Calculations on MgZn3O4 (space group P3m1) (-0.8% biaxial strain in the (0001) plane) with PBEsol+D3 yield an electron band mass of 0.21 m_0.
With PBE+D3, we obtain for HgPbSe2 (space group R3m, rhombohedral) an electron band mass of 0.90 m_0.
With PET-OMat-S (machine-learned potential), we obtain for RuW (space group P4/mmm, tetragonal) (remark: without LO-TO splitting) a highest optical phonon frequency at Γ of 199 cm⁻¹.
Calculations on Ru3Co (space group R-3m, rhombohedral) with GGA-PBE (remark: doubtful) yield a cell volume per atom of 13.1 Å³/atom.
Calculations on GeSi2O6 (space group C2) (+1.2% biaxial strain in the (001) plane) with GGA-PBEsol yield a cell volume per atom of 13.3 Å³/atom.
Calculations on Ge6SeTe5 (space group Cm, monoclinic) with HSE06@PBE yield a calculated energy gap of 0.75 eV.
With SCAN, we obtain for cubic TiPbO3 a heat of formation of -2.59 eV per atom. As measured, TiPbO3 (P4mm) has a formation enthalpy of -1194 kJ/mol (298 K, Kubaschewski's thermochemical tables).
With GGA-PBE, we obtain for cubic ZrN (+1% [111] uniaxial strain) a cell volume per atom of 12.3 Å³/atom. As measured, unstrained ZrN (Fm-3m) has a volume of 11.99 Å³/atom (diffraction).
Calculations on MnNaAs (space group P4/nmm, tetragonal) with GGA-PBE yield a largest local spin magnetic moment μ_spin of 3.282 μB. In the lab, MnNaAs (P4/nmm) shows an ordered moment of 4.01 μB (PbFCl type, for Mn, extrapolated to 0 K).
Calculations on BiCd2AsTe6 (space group P31m, trigonal) with PET-OMat-S (machine-learned potential) yield a cell volume per atom of 32.6 Å³/atom.
Calculations on Cu2AgPt (space group P2, monoclinic) with MACE-MPA-0 (machine-learned potential) yield a softest optical mode frequency at q = 0 (negative if unstable) of 47.84 cm⁻¹.
With r²SCAN, we obtain for Ni3Pt3CoPd (space group P-4m2, tetragonal) (remark: doubtful: it includes the strain energy of another functional's geometry) a heat of formation of -0.08 eV per atom.